PET-OMat-S (machine-learned potential) predicts that Ta5Zr (space group Cmmm) (on the lattice of Ta5Nb) (remark: without LO-TO splitting) has a top optical phonon of 184 cm⁻¹.
N12 predicts that MgTi2Cr (space group P4/mmm) (remark: doubtful: the result may have an error that comes from the set-up or the analysis; without LO-TO splitting) has a top optical phonon of 361 cm⁻¹.
In the lab, MgTe (F-43m) shows a band gap of 3.5 eV (quoted in the Experimental column of Table 1). HSE06+D3(BJ) predicts that rhombohedral magnesium telluride (space group R-3m) has a computed smallest direct gap of 2.975 eV.
OFR2 gives orthorhombic TiWCoCu (space group Pmmm) (uniaxial ε_[001] = +2%, ε⊥ = 0) a computed band gap of 0.00 eV.